First-principles data

Ca2CrO3I (space group P4/nmm), on the lattice of Ca2CrO3Br
functional: HSE12
harmonic mean of the directional hole effective masses: 1.429 m0
maximum spin magnetic moment on a single atom: 2.492 Bohr magnetons

LiTmNiSn (space group F-43m)
functional: MS0
net magnetic moment μ: 0.48 Bohr magnetons per atom

Sc2GeSe (space group P3m1)
functional: DFT-PBEsol
formation enthalpy: -1.21 eV atom⁻¹

YScCu2O4 (space group P-3m1)
functional: DFT-r2SCAN
average volume per atom: 14.1 Å3/atom

CoPt3 (space group P4/mmm)
functional: OFR2
average volume per atom: 14.1 Å3/atom
measured: CoPt3 (Pm-3m): volume 14.06 Å³/atom (diffraction)

CaY2Au2AgIn3 (space group Ima2)
functional: DFT (LDA)
remark: doubtful: it includes the strain energy of another functional's geometry
energy relative to the Amm2 ordering: -4.359 meV/atom

ZrSnPt2S8 (space group C2/m)
functional: DFT-HSE06
theoretical band gap: 1.44 eV

AlB4N5 (space group I-4), -3% uniaxial strain along [001]
functional: DFT-PBEsol
theoretical Eg (direct): 4.863 eV

CsHBr2 (space group I4/mcm), +2.25% shear strain between [110] and [001]
functional: DFT-PBEsol
remark: doubtful
harmonic mean of the directional hole effective masses: 1.101 m0

C2N4O4S3 (space group C2/c), at 1.5 GPa
functional: HSE06+D3(BJ)
theoretical band gap: 2.63 eV

In4AlP3Sb2 (space group Imm2)
functional: r2SCAN+D4
remark: doubtful: it includes the strain energy of another functional's geometry
formation enthalpy: -0.29 eV atom⁻¹

B4PNSb2 (space group Pmm2)
functional: DFT-HSE06
theoretical band gap: 0.00 eV

CaF2 (calcium fluoride) (space group P63/mmc), at 8 GPa
functional: AM05
theoretical Eg (direct): 6.336 eV
measured: CaF2 (fluorite, Fm-3m) at ambient pressure: smallest direct gap 11.7 eV (single crystal, Γ15-Γ1 interband transition, above exciton peak, reflection spectra)

CsAgGeF6 (space group P312)
functional: PBEsol+D3
formation enthalpy: -2.46 eV atom⁻¹

NaOsBr6 (space group R-3m), at 1 GPa
functional: DFT-r2SCAN
maximum spin magnetic moment on a single atom: 2.045 Bohr magnetons

Nb3TeBr7 (space group P3m1), on the lattice of Nb3TeI7
functional: RS-DDH
theoretical band gap: 1.71 eV

keatite (silica), +1.5% uniaxial strain along [001]
functional: DFT-HSE06
theoretical Eg (direct): 7.486 eV
measured: unstrained SiO2 (P42/mnm): optical gap 8.75 eV (single crystal, 290 K, optical absorption threshold)

V2AlN (space group P63/mmc)
functional: DFT-PBEsol
incompressibility: 191 GPa

Ag2HgSiSe2Te2 (space group Cm), Cm order with 50% unlike pairs
functional: TM
remark: doubtful: it includes the strain energy of another functional's geometry
energy relative to the Fmm2 ordering: -1.863 meV/atom

C8H6CrO4 (space group P-1)
functional: DD-RSH-CAM
theoretical band gap: 6.04 eV

FeCo3Ge (space group Cmcm), at 4 GPa
functional: DFT-r2SCAN
largest Ge–ligand distance in the first coordination shell: 2.449 Å
ΔV/V: -1.974 %

BaCaNi2Si2 (space group P4mm)
functional: DFT (LDA)
remark: doubtful: it includes the strain energy of another functional's geometry
formation enthalpy: -0.54 eV atom⁻¹

MgNiSn2O6 (space group R3), no spin
functional: DFT-PBEsol
E − E(FM start): 805.8 meV per Ni atom

Mg2In3MnS8 (space group R-3m), at 1 GPa
functional: PBEsol+DMFT
largest screened d-shell local moment in the paramagnetic phase: 3.985 Bohr magnetons
max. instantaneous d moment: 4.107 Bohr magnetons

CsIrF6 (space group R-3m)
functional: DFT-PBEsol
density of states N(E) averaged over approximately EF ± 0.2 eV: 0.969 states/eV per atom
spin polarization near the Fermi level: -100 %
maximum spin magnetic moment on a single atom: 1.234 Bohr magnetons

Fe2PdNi9 (space group P4/mmm)
functional: MACE-MPA-0 (machine-learned potential)
average volume per atom: 11.5 Å3/atom

MgGd2FeO6 (space group C2/m), at 6 GPa
functional: DFT-PBEsol
average volume per atom: 10.4 Å3/atom

MnIn2SnO6 (space group R3), +3% biaxial strain in the (10-10) plane
functional: PET-OMat-S (machine-learned potential)
average volume per atom: 13.3 Å3/atom

V8Au (space group I4/mmm)
functional: PET-MAD-S 1.6 (machine-learned potential)
formation enthalpy: -0.07 eV atom⁻¹

CrIr3 (space group P63/mmc), +1.5% uniaxial strain along [0001]
functional: DFT-PBEsol
density of states N(E) averaged over approximately EF ± 0.2 eV: 0.794 states/eV per atom
spin polarization near the Fermi level: 29.41 %
maximum spin magnetic moment on a single atom: 0.781 Bohr magnetons
magnetocrystalline anisotropy energy (MAE, easy axis positive): -0.095 meV/atom
K_MCA (> 0 for an easy axis): -1.134 MJ/m³
orbital moment m_orb of the most strongly magnetic element: 0.055 Bohr magnetons

PtCoO2 (space group R-3m), +3% uniaxial strain along [0001]
functional: WC
density of states N(E) averaged over approximately EF ± 0.2 eV: 0.279 states/eV per atom
Fermi velocity averaged over the Fermi surface: 4.555 10⁵ m/s

C2H3N5O2 (space group P212121)
functional: TASK
theoretical band gap: 4.28 eV